When ordered InGa0.5Al0.5O3 (P-6m2, #187) is calculated with DFT-PBEsol, the volume is 11.5 Å³ per atom.

When TaMoS2Se2 (P3m1, #156) is calculated with rev-vdW-DF2, the volume is 20.2 Å³ per atom.

When intermetallic Co10Pd5Ni (Pm, #6) (+2% uniaxial strain parallel to [001]) is calculated with SevenNet-0 (machine-learned potential), the volume is 12.6 Å³ per atom.

We ran PBE+D3(BJ) on TaWSe2Te2 (P-6m2, #187) and found that its volume is 22.5 Å³ per atom.

We ran rev-vdW-DF2 on GeBi3SbTe7 (P3m1, #156) (-2.4% uniaxial strain parallel to [11-20]) and found that its volume is 32.6 Å³ per atom.

Measurements on unstrained LaBO3 (P21/m) find a volume of 12.86 Å³/atom (diffraction). We ran DFT-PBE on H-LaBO3 (-1% uniaxial strain parallel to [001]) and found that its volume is 13.0 Å³ per atom.

When intermetallic Tl3Mg (P63/mmc, #194) (-1.5% uniaxial strain parallel to [11-20]) is calculated with DFT (LDA), the volume is 25.2 Å³ per atom.

As measured, InTe (Fm-3m) has a volume of 29.22 Å³/atom (diffraction). We ran DFT-PBEsol on tetragonal InTe (I4/mcm, #140) and found that its volume is 30.5 Å³ per atom.